Simulation summary

At the PBEsol level, Ba2IrZnN (barium iridium zinc nitride) (space group P4/mmm) shows a unit-cell parameter a of 5.699 Å, a cell parameter along the c axis of 3.754 Å, a crystallographic density Dx of 7.440 g/cm3 and an average nearest-neighbor distance ⟨dNN⟩ of 2.573 Å. According to PBEsol, the Mg-Ti-Cu-Zn compound MgTiCuZn (space group F-43m) (+3% biaxial strain in the (110) plane) has a lowest zone-centre optic mode frequency (negative when imaginary) of 98.29 cm⁻¹. At the r²SCAN level, CdCuOS (space group P4/nmm) shows a mean density of states in a window of roughly ±0.2 eV centred on EF of 0.243 states/eV per atom, an arithmetic mean of the Voigt and Reuss shear moduli of 22.89 GPa, a VRH-averaged elastic modulus E of 61.35 GPa, a C11 of 216.3 GPa, a C12 of 99.80 GPa and a C13 of 22.40 GPa. At the MS-PBEl level, the Fe-Ni-Zn compound FeNiZn2 (space group P4/mmm) shows a calculated band gap of 0.00 eV. According to MACE-MPA-0 (machine-learned potential), Ti6Al3C2N (space group Cm) (-1.2% biaxial strain in the (010) plane) has a strain energy of 3.696 meV atom⁻¹ and an average in-plane stress (σxx + σyy)/2 (tensile > 0) of -3.678 GPa. In experiments on unstrained Sr3PbO (Pm-3m), the volume is 27.32 Å³/atom (diffraction). At the PET-OMAD-S (machine-learned potential) level, antiperovskite Sr3PbO (+2% biaxial strain in the (110) plane) shows an average volume per atom of 27.7 Å^3/atom. At the vdW-DF2 level, the Sc-In-Al compound ScIn2Al (space group P4/mmm) (on the lattice of YIn2Al) (remark: doubtful) shows a mean Fermi speed of 5.985 10⁵ m/s. According to HSE12s, ordered Zr0.5Ti0.5CoSi (space group Imma) has a mean density of states in a window of roughly ±0.4 eV centred on EF of 0.438 states/eV per atom, a highest Γ-point phonon frequency of the simulation cell of 446.2 cm⁻¹ and a mixing energy relative to ZrCoSi and TiCoSi in the P4/nmm structure of 26.45 meV atom⁻¹. At the r²SCAN level, the Sr-Y-Al compound Sr3YAl8 (space group P3m1) (on the lattice of Ca3YAl8) shows a mean density of states in a window of roughly ±0.4 eV centred on EF of 0.493 states/eV per atom. According to PBEsol, CuSnBi (space group F-43m) (at 1.5 GPa) has a lowest zone-centre optic mode frequency (negative when imaginary) of 92.57 cm⁻¹. According to HSE06, the Pt-Ru compound PtRu3 (space group Pm-3m) has a mean density of states in a window of roughly ±0.2 eV centred on EF of 0.759 states/eV per atom and a mean Fermi speed of 7.369 10⁵ m/s. At the HSE06 level, NaICl2 (space group P63/mmc) shows an E_form of -1.07 eV atom⁻¹. At the rev-vdW-DF2 level, t-hafnium dioxide (+2.4% biaxial strain in the (100) plane) shows a strain energy of 9.878 meV atom⁻¹ and an average in-plane stress (σxx + σyy)/2 (tensile > 0) of 6.070 GPa. According to r²SCAN, Y2AlSi2 (space group Immm) (-1% biaxial strain in the (001) plane) has a longest Si–X distance (X = first-shell neighbor) of 2.597 Å and an out-of-plane strain normal to (001) of 0.587 %. At the r²SCAN level, BiGaF6 (bismuth gallium fluoride) (space group R-3) (remark: doubtful: it relaxed to a cell whose proportions differ from the given one's by over 8%) shows a lowest zone-centre optic mode frequency (negative when imaginary) of 107.8 cm⁻¹. At the r²SCAN level, BaCuSn3 (space group I4mm) (+0.5% biaxial strain in the (100) plane) shows a cell parameter along the c axis of 11.07 Å, a crystallographic density Dx of 6.839 g/cm3, an average nearest-neighbor distance ⟨dNN⟩ of 2.868 Å, a shortest center-to-vertex distance in the Ba coordination polyhedron of 3.635 Å, a longest Ba–X distance (X = first-shell neighbor) of 3.888 Å and an out-of-plane strain normal to (100) of -0.541 %. According to r2SCAN+D3(BJ), FrKBrCl (space group P2/m) has a highest Γ-point phonon frequency of the simulation cell of 142.4 cm⁻¹. In the lab, SiC (R3m) shows a volume of 10.34 Å³/atom (diffraction). At the rev-vdW-DF2 level, SiC (carborundum) (space group P-6m2) shows an average volume per atom of 13.8 Å^3/atom. According to vdW-DF3-opt2, TaGe2 (tantalum digermanide) (space group P4/nmm) has an E_form of -0.15 eV atom⁻¹. At the HSE06 level, the Ti-Zn-Cu-Ga compound Ti3Zn2CuGa6 (space group C2/m) shows a mean density of states in a window of roughly ±0.4 eV centred on EF of 0.251 states/eV per atom, an arithmetic mean of the Voigt and Reuss shear moduli of 78.30 GPa, a VRH-averaged elastic modulus E of 192.6 GPa, a highest Γ-point phonon frequency of the simulation cell of 293.3 cm⁻¹, a polycrystalline Poisson's ratio ν (Hill average) of 0.230 and a speed of sound (longitudinal, polycrystalline) of 5.619 km/s. At the HSE06 level, CaZnBr2 (calcium zinc bromide) (space group R-3m) (remark: doubtful) shows an electron effective mass of 0.45 mₑ. At the LDA level, Ga2SSe2 (space group I41md) shows an E_form of -0.57 eV atom⁻¹. At the r²SCAN level, LaBiGa2O6 (lanthanum bismuth gallium oxide) (space group Imm2) shows a lowest zone-centre optic mode frequency (negative when imaginary) of 51.33 cm⁻¹, an average high-frequency dielectric constant of 5.309 and an orientationally averaged refractive index in the long-wavelength limit of 2.304. According to r²SCAN, rhombohedral aluminium carbide has a static dielectric constant ε0 of 15.9.